Computed values

Task: estimate the GGA-PBE result for tetragonal LaZnPO (P4/nmm).
Answer: a-axis length 4.045 Å, c-axis lattice parameter 8.952 Å, volumetric mass density 5.696 g/cm³, mean nearest-neighbour (NN) spacing 2.436 Å, shortest O–neighbor distance in the first coordination shell 2.374 Å and maximum first-shell bond length around oxygen 2.374 Å
Experiment gives LaZnPO (P4/nmm) a = 4.04, c = 8.908 Å (powder).

Task: estimate the GGA-PBEsol result for orthorhombic RuTaO4 (Cmmm) (at 15 GPa).
Answer: a-axis length 6.346 Å, lattice constant b 6.447 Å, c-axis lattice parameter 3.087 Å, volumetric mass density 9.098 g/cm³ and mean nearest-neighbour (NN) spacing 1.961 Å

Task: estimate the r²SCAN result for orthorhombic Ti2TaVSi4 (Pmmm) (+1.5% uniaxial strain along [010]).
Answer: a-axis length 3.510 Å, lattice constant b 4.459 Å, c-axis lattice parameter 7.412 Å, volumetric mass density 6.298 g/cm³, mean nearest-neighbour (NN) spacing 2.533 Å and shortest Ta–neighbor distance in the first coordination shell 2.595 Å

Q: What does GGA-PBEsol give for orthorhombic MnFe2Pt3Ni6 (Pmm2) (+3.6% biaxial strain in the (100) plane)?
A: The a-axis length is 3.473 Å, the lattice constant b is 3.785 Å, the c-axis lattice parameter is 11.25 Å, the volumetric mass density is 12.40 g/cm³, the mean nearest-neighbour (NN) spacing is 2.506 Å and the shortest Fe–neighbor distance in the first coordination shell is 2.436 Å.

Task: estimate the GGA-PBE result for HfZr3O8 (Amm2) (-2% biaxial strain in the (001) plane).
Answer: a-axis length 3.536 Å, lattice constant b 7.072 Å, c-axis lattice parameter 10.62 Å, volumetric mass density 7.257 g/cm³, mean nearest-neighbour (NN) spacing 2.052 Å and shortest Zr–neighbor distance in the first coordination shell 2.050 Å

Task: estimate the PBE+D3(BJ) result for hexagonal TiMoS4 (P-6m2).
Answer: a-axis length 3.219 Å, c-axis lattice parameter 11.85 Å, volumetric mass density 4.248 g/cm³, mean nearest-neighbour (NN) spacing 2.410 Å, shortest Ti–neighbor distance in the first coordination shell 2.406 Å and maximum first-shell bond length around titanium 2.406 Å

Task: estimate the GGA-PBEsol result for orthorhombic BaGdSi4 (Immm) (-1% biaxial strain in the (010) plane).
Answer: a-axis length 3.871 Å, lattice constant b 7.467 Å, c-axis lattice parameter 8.923 Å, volumetric mass density 5.240 g/cm³, mean nearest-neighbour (NN) spacing 2.636 Å and shortest Gd–neighbor distance in the first coordination shell 3.075 Å

Q: What does rev-vdW-DF2 give for Ag2HfMoF12 (Cmmm) (-1% uniaxial strain along [010])?
A: The a-axis length is 7.251 Å, the lattice constant b is 7.198 Å, the c-axis lattice parameter is 9.529 Å, the volumetric mass density is 4.796 g/cm³, the mean nearest-neighbour (NN) spacing is 1.973 Å and the shortest Ag–neighbor distance in the first coordination shell is 2.270 Å.

Q: What does GGA-PBEsol give for rhombohedral BaTi2HfO6 (R32) (at 6 GPa)?
A: The a-axis length is 5.538 Å, the c-axis lattice parameter is 13.03 Å, the volumetric mass density is 7.306 g/cm³, the mean nearest-neighbour (NN) spacing is 2.013 Å, the shortest Hf–neighbor distance in the first coordination shell is 2.023 Å and the maximum first-shell bond length around hafnium is 2.023 Å.

Q: What does PBE+D3(BJ) give for hexagonal BiTeCl (P63mc)?
A: The a-axis length is 4.245 Å, the c-axis lattice parameter is 12.45 Å, the volumetric mass density is 6.358 g/cm³ and the mean nearest-neighbour (NN) spacing is 2.990 Å.
In experiments on it, a = 4.245, c = 12.399 Å (hexagonal layered low-pressure phase, single crystal, single-crystal XRD).

Task: estimate the GGA-PBEsol result for hexagonal MnTe (P63/mmc) (at 1 GPa).
Answer: a-axis length 3.957 Å, c-axis lattice parameter 6.184 Å, volumetric mass density 7.229 g/cm³ and mean nearest-neighbour (NN) spacing 2.759 Å
Experiment gives MnTe (NiAs type, P63/mmc) at ambient pressure a = 4.12, c = 6.69 Å. Experiment gives MnTe (hexagonal, P63/mmc) at ambient pressure a density of 6 g/cm³ (298 K).

Q: What does GGA-PBEsol give for a two-dimensional structure of TiBr3 (-0.75% uniaxial strain along a shortest lattice vector)?
A: The a-axis length is 6.175 Å, the lattice constant b is 10.95 Å, the mean nearest-neighbour (NN) spacing is 2.525 Å, the distance between the outermost atomic planes is 3.096 Å, the shortest Br–neighbor distance in the first coordination shell is 2.505 Å and the maximum first-shell bond length around bromine is 2.584 Å.

Q: What does GGA-PBEsol give for rhombohedral NaCuTa2O6 (R3) (at 2 GPa)?
A: The a-axis length is 5.316 Å, the c-axis lattice parameter is 13.78 Å, the volumetric mass density is 8.041 g/cm³, the mean nearest-neighbour (NN) spacing is 2.013 Å and the avg. NN distance at the Cu site (3 neighbors) is 2.053 Å.

Task: estimate the PBE+D3(BJ) result for trigonal ordered In0.5Ga0.5Se0.75Te0.25 (P3m1) (-1.5% biaxial strain in the (0001) plane).
Answer: a-axis length 3.908 Å, c-axis lattice parameter 16.63 Å, volumetric mass density 5.538 g/cm³, mean nearest-neighbour (NN) spacing 2.590 Å, shortest Ga–neighbor distance in the first coordination shell 2.521 Å and maximum first-shell bond length around gallium 2.617 Å

Task: estimate the PBE+D3(BJ) result for W3MoS3Se5 (Cm) (-1.6% biaxial strain in the (100) plane).
Answer: a-axis length 25.85 Å, lattice constant b 3.179 Å, c-axis lattice parameter 5.505 Å, volumetric mass density 8.553 g/cm³, mean nearest-neighbour (NN) spacing 2.450 Å and shortest S–neighbor distance in the first coordination shell 2.395 Å

Task: estimate the GGA-PBEsol result for Zr4In2BO (P-3m1) (at 2 GPa).
Answer: a-axis length 3.373 Å, c-axis lattice parameter 14.50 Å, volumetric mass density 7.224 g/cm³, mean nearest-neighbour (NN) spacing 2.489 Å, shortest In–neighbor distance in the first coordination shell 3.066 Å and maximum first-shell bond length around indium 3.373 Å